Computed values

Sn$_{2}$GeSi$_{5}$ in Pmm2 was studied in GGA-PBEsol, where its V/N equals 23.6 A^3/atom.
Experimentally, CrNiAs (P-62m) has a = 6.102, c = 3.654 Å (diffraction). CrNiAs in P$\bar{6}$2m was studied in GGA-PBE, where its a equals 6.216 Å, its length of lattice vector c equals 3.623 Å, its crystal density equals 7.627 g/cm^3 and its average distance from each atom to its closest neighbor equals 2.412 Å.